Calculated properties

[the Boltzmann equation for a metal (on r2SCAN's electron-phonon coupling, with PBEsol's spin-orbit correction)] cubic Sc₃SnN (Pm-3m): electron mean free path λ at 300 K (r2SCAN, with any SOC correction) = 4.7 nm, phonon-limited electrical resistivity at 300 K = 31.45 μΩ cm, r2SCAN resistivity of a square wire of width 8 nm at 300 K, including any spin-orbit correction = 52.1 μΩ cm, r2SCAN Drude scattering time τ of electrons at 300 K, including any SOC correction = 11.1 fs, resistivity anisotropy ρ_max/ρ_min (r2SCAN, with any spin-orbit correction) = 1.00, phonon-limited resistivity at 300 K along the most conductive direction (r2SCAN, with any spin-orbit correction) = 31.45 μΩ cm
[r2SCAN+rVV10] tetragonal AgCu₂TaTe₄ (I-42m), no spin: volume per atom = 28.1 Å³ per atom
[r2SCAN] CaRuO4 (P-1): maximum on-site magnetic moment = 0.80 μ_B, saturation magnetisation μ_0M_s = 0.00 T, energy by which FM order is favored over the best competing order = -17 meV per magnetic atom
[r2SCANh] orthorhombic LaZrSbO₆ (Pna2₁): εs = 16.2
[r2SCAN] Pd5GeSb (P4/mmm): bulk modulus B0 = 161 GPa
[r2SCANh] Li7TaO6 (R3) (remark: without LO-TO splitting): highest Γ-point phonon frequency = 770 cm-1
[r2SCAN+U] Ni5GeO4(BO3)2 (Pnma): D_calc = 5.46 g/cm³, energy relative to the most stable decomposition products = -25 meV atom⁻¹
[r2SCAN] La5Se4I (R-3m): D_calc = 6.36 g/cm³, energy relative to the most stable decomposition products = 30 meV atom⁻¹, E_coh = 5.14 eV per atom, electronic DOS g(EF) = 0.56 per eV per atom
[Boltzmann equation in r2SCAN+rVV10] rhombohedral Bi₂In₂Se₅ (R3m), temperature: 300, grain: 20: lattice thermal conductivity (κxx + κyy + κzz)/3 at 300 K (r2SCAN, BTE) = 2.92 W/(m K), mean phonon Γ/ω at 300 K (r2SCAN BTE) = 2.16 %, ratio of coherence conductivity κc to total lattice thermal conductivity κL at 300 K (BTE with the r2SCAN functional) = 3.68 %, r²SCAN+rVV10 κl,avg at T = 300 K and grain size d = 20 nm = 1.226 W/(m K)
[r2SCAN] Pb15TiO17 (I4mm): D_calc = 8.70 g/cm³, energy relative to the most stable decomposition products = 7 meV atom⁻¹, E_coh = 4.32 eV per atom
[r2SCAN, for the best-conducting or the mean polarisation] tetragonal CaCr₄C₄ (I4/m) (remark: above a zero of ε1 at 0.32 eV that is too damped to count): energy of the lowest-lying plasmon mode for the most conducting or the mean polarization = 15.65 eV
[r2SCAN] orthorhombic SrGa₂S₄ (Cccm) (remark: without LO-TO splitting): highest Γ-point phonon frequency = 406 cm-1
[strained cells' stresses (r2SCAN+rVV10)] Mg3SbN (Pm-3m): longitudinal modulus CL as entered in AMSET = 181 GPa
[full matrix elements in PBEsol, on HSE06's bands] Ca4ZnO5 (I4): electron mobility calculated with full electron–phonon matrix elements = 72 cm²/Vs
[r2SCAN] Sc4O4SeS2 (Amm2): volume per atom = 14.5 Å³ per atom
[r2SCAN] tetragonal YCu₄Si₃ (P4/mmm), (101)-oriented surface: surface formation energy = 1.43 J/m²
[r2SCAN+U] rhombohedral Sc₃MoO₆ (R-3): calculated E_gap = 3.04 eV
[HSEsol] monoclinic Ba₂HgO₂I₂ (C2/m): εs = 9.8
[r2SCAN] orthorhombic Sr₂Au₃Bi (Pmmn): volume per atom = 27.6 Å³ per atom
[r2SCAN] tetragonal In₄AsP₃ (I-42m): net magnetic moment μ = 0.00 μ_B/atom
[r2SCAN] HfTi3N2 (Amm2): intraband plasma energy at the r2SCAN level = 3.80 eV, r2SCAN resistivity of a square wire of width 8 nm at 300 K = 20.7 μΩ cm, phonon contribution to the resistivity at 77 K (Ziman formula, r2SCAN meta-GGA) = 2.26 μΩ cm, τ_Drude (300 K, r2SCAN) = 12.0 fs, r2SCAN phonon-limited TCR at 300 K = 0.439 % per K, maximum-to-minimum directional resistivity ratio = 3.38
[r2SCAN] Gd4Te7 (Pban): bulk modulus B0 = 55 GPa
[HSE06] double perovskite Sr₂NiMoO₆ (I4/m): calculated minimum direct band gap = 3.38 eV
[r2SCAN, harmonic] B4C (Cm): r2SCAN frequency of the lowest optical mode at Γ (negative values denote imaginary frequencies) = 391 cm-1, r2SCAN maximum zone-center phonon frequency without the nonanalytic correction = 1620 cm-1, lowest cell-doubling phonon frequency (r2SCAN, negative if imaginary) = 260 cm-1, largest imaginary phonon frequency (r2SCAN, given as negative, 0 if none) = 0 cm-1, max. phonon freq. (r2SCAN) = 1651 cm-1, average phonon frequency ⟨ω⟩ calculated with r2SCAN = 751 cm-1; vs observed: B4C (alloy, R-3m): highest zone-centre phonon 1590 cm⁻¹ (infrared spectroscopy)
[r2SCAN+U] orthorhombic Sr₂Cu₃O₅ (Immm): volume per atom = 12.4 Å³ per atom
[HSE06] Y2GeP (Cmcm): thermal-conductivity-weighted median phonon mean free path at 300 K from HSE06 BTE calculations = 32.3 nm, four-phonon scattering fraction for heat-carrying phonons at 300 K (BTE, HSE06) = 12.4 %
[r2SCAN] orthorhombic Nd₃Pd₆Sb₅ (Pmmn), (011)-oriented surface: E_vac − EF = 4.23 eV
[r2SCAN] tetragonal Nd₂MgNi₂ (P4/mbm): intraband plasma energy at the r2SCAN level = 3.29 eV, r2SCAN resistivity of a square wire of width 8 nm at 300 K = 59.6 μΩ cm, phonon contribution to the resistivity at 77 K (Ziman formula, r2SCAN meta-GGA) = 10.74 μΩ cm, τ_Drude (300 K, r2SCAN) = 8.4 fs, r2SCAN phonon-limited TCR at 300 K = 0.347 % per K, maximum-to-minimum directional resistivity ratio = 1.26
[r2SCAN] orthorhombic Ca₂Au₃Ga₂ (Cmcm): middle principal plasma frequency normalised by the highest = 0.84, solar-weighted absorptance of a planar surface = 36 %, daylight transmittance at a film thickness of 200 nm = 0.00 %, plasmonic FOM (−Re ε/Im ε) at 555 nm = 0.34, 555 nm reflectivity = 54 %, reflectance difference between polarizations at 555 nm = 31 points
[r2SCAN] 1T-TiSe2 (P-3m1): D_calc = 4.93 g/cm³, energy relative to the most stable decomposition products = -46 meV atom⁻¹, E_coh = 4.54 eV per atom, electronic DOS g(EF) = 0.15 per eV per atom; vs observed: density 5.26 g/cm³ (hexagonal), cohesive energy 4.49 eV per atom (heats of formation)
[r2SCAN+rVV10] β-LiGaO₂, (011)-oriented surface: surface formation energy = 1.62 J/m²
[r2SCAN+rVV10] tetragonal Cd₂TeSe (P-4m2): lattice thermal conductivity along the most conductive direction at 300 K (BTE, r2SCAN) = 3.63 W/(m K)